Computed values

Compound & Symmetry & System & Functional & Remark & Result & lab value \\
\hline
Ga₂Al₂PSb₃ & R3m & - & GGA-PBEsol & - & E_f -0.13 eV/atom & - \\
PtAu & Pm-3m & - & optB88-vdW & - & E_f 0.11 eV/atom & - \\
Pt3TeSe5 & P31m & +1.5% uniaxial strain along [11-20] & DFT-LDA & - & N(E) within ~0.2 eV of EF 0.295 states/eV per atom & - \\
Hf₂ZrGeO₈ & Cm & fixed Hf₂TiGeO₈ cell & GGA-PBEsol & - & CBM effective mass 0.90 m_0 & - \\
corundum-type In2O3 & R-3c & +2% biaxial strain in the (0001) plane & GGA-PBE & without LO-TO splitting & highest phonon wavenumber at q = 0 (without LO–TO splitting) 542 cm-1 & unstrained In2O3 (R-3c): highest zone-centre phonon = 590.3 cm⁻¹ (powder, room-temperature Raman scattering) \\
Ca₂ScVO₆ & I4/m & +2% biaxial strain parallel to (001) & DFT-LDA & - & CBM effective mass 0.88 m_0 & - \\
KI & Fm-3m & - & GGA-PBEsol & - & harmonic average of the effective mass of holes over crystal directions 0.978 m_0 & - \\
CuCrO2 & C2/m & - & GGA-PBE & - & mean Cu-site bond distance (CN = 6) 2.591 Å & - \\
h-BN & - & - & rev-vdW-DF2 & - & mean atomic volume 9.0 Å^3/atom & volume = 9.04 Å³/atom (diffraction) \\
Y₄CoPt₆Ga₆ & Im-3m & - & GGA-PBE & - & largest on-site spin moment 0.040 μB & - \\
OsCoSb₄ & P2/m & - & GGA-PBE & - & computed energy band gap 0.00 eV & - \\
PbBr₂ & - & two-dimensional crystal & r²SCAN & - & harmonic average of the effective mass of holes over crystal directions 2.164 m_0; mean 2D Young's modulus 14.83 N/m & - \\
15R-ZnS & - & - & rev-vdW-DF2 & - & computed energy band gap 2.16 eV & ZnS (F-43m): band gap = 3.7 eV (295 K, optical transmission) \\
MgSiP₂ & Pna2₁ & fixed MgSiAs₂ cell & HSE06@PBE & - & computed energy band gap 2.50 eV & unstrained MgSiP2 (chalcopyrite, I-42d): band gap = 2.03 eV (298 K, pseudodirect, E perpendicular to c, photoconductivity) \\
AgCuBr₂ & R-3m & - & r²SCAN & - & computed energy band gap 0.72 eV & - \\
B2 CoAl & Pm-3m & under uniaxial strain of +4.5% in the [111] direction, other dimensions fixed & GGA-PBE & - & N(E) within ~0.2 eV of EF 0.455 states/eV per atom; average Fermi velocity 2.993 10⁵ m/s; ΔE vs. the undeformed cell 23.55 meV/atom; uniaxial normal stress (compression negative) 13.44 GPa & - \\
NbWMo₂ & Pm & - & PET-OMAD-S (machine-learned potential) & - & E_f -0.06 eV/atom & - \\
Rb2VW5O18 & Cmmm & - & r²SCAN & - & magnetization M 0.03 Bohr magnetons per atom & - \\
tetragonal SrZrO3 & I4/mcm & +0.8% uniaxial strain along [001] & GGA-PBE & - & computed direct band gap 3.694 eV & - \\
NbCoSi & Pnma & - & GGA-PBE & - & E_f -0.73 eV/atom & - \\
HfZr3CN3 & R3m & +2.4% biaxial strain in the (0001) plane, other dimensions held & GGA-PBE & - & N(E) within ~0.2 eV of EF 0.326 states/eV per atom; ΔE vs. the undeformed cell 24.05 meV/atom; average in-plane normal stress (+ tensile, − compressive) 12.59 GPa & - \\
Pb₃ZrTi₂O₉ & Pmm2 & +1% biaxial strain parallel to (001) & GGA-PBEsol & - & mean atomic volume 13.3 Å^3/atom & - \\
MnFe₂PdB₂ & Cmm2 & +2% biaxial strain parallel to (100) & GGA-PBEsol & - & mean atomic volume 9.7 Å^3/atom & - \\
Ca₂Hg₃Ge & R-3m & +2% [11-20] uniaxial strain & GGA-PBE & - & mean atomic volume 25.4 Å^3/atom & - \\
TaS₂ & - & two-dimensional crystal, biaxially strained in plane by +2% & GGA-PBEsol & - & N(E) within ~0.2 eV of EF 0.535 states/eV per atom; average in-plane stress (tensile positive) 2.298 N/m & - \\
2H-SiC & P6₃mc & under uniaxial strain of -2.25% in the [11-20] direction, other dimensions fixed & GGA-PBEsol & without LO-TO splitting & highest phonon wavenumber at q = 0 (without LO–TO splitting) 840 cm-1 & unstrained SiC (3-layer polytype, F-43m): highest zone-centre phonon = 795 cm⁻¹ (Raman) \\
VHfTaSe₆ & P3m1 & - & PBE+D3(BJ) & - & mean atomic volume 21.4 Å^3/atom & - \\
GeSi₂ & Cm & under uniaxial strain of +2% in the [010] direction, other dimensions fixed & DFT-LDA & - & computed energy band gap 0.37 eV & - \\
ZrTiMo2Si8 & Pm & - & GGA-PBEsol & - & N(E) within ~0.4 eV of EF 0.420 states/eV per atom & - \\
ScAlN2 & P4/mmm & -1.5% biaxial strain in the (100) plane & GGA-PBE & - & harmonic average of the effective mass of holes over crystal directions 0.281 m_0; ΔE vs. the undeformed cell 7.726 meV/atom; average in-plane normal stress (+ tensile, − compressive) -8.069 GPa & - \\
CoNiGe & P3m1 & - & vdW-DF & doubtful: it includes the strain energy of another functional's geometry & E_f 0.04 eV/atom & - \\
Sr₂HfRuO₆ & I4/m & biaxially strained by +2% in the (001) plane, cell otherwise fixed & GGA-PBEsol & - & N(E) within ~0.2 eV of EF 0.277 states/eV per atom; electron spin polarization in an energy window around EF -93.61 %; largest on-site spin moment 1.390 μB; ΔE vs. the undeformed cell 11.78 meV/atom; average in-plane normal stress (+ tensile, − compressive) 7.374 GPa & - \\